Ti$_{3}$Se$_{4}$ in C2/m, #12, (010) facet, 3.5 Å film / HSE06 (remark: doubtful) / computed energy band gap 0.42 eV; vs expt.: bulk Ti3Se4 (C2/m): band gap 0 eV (metallic, no gap)
B2 GdAl in Pm-3m / r2SCAN+SOC / computed energy band gap 0.00 eV
V$_{10}$CuAu in C2/m, #12 / HSE06 / computed energy band gap 0.00 eV
Ba2PtAuAl4, (010) film, about 8 Å thick (on the ordered crystal's own axes), with Ga for the outermost Al / HSE06 / computed energy band gap 0.00 eV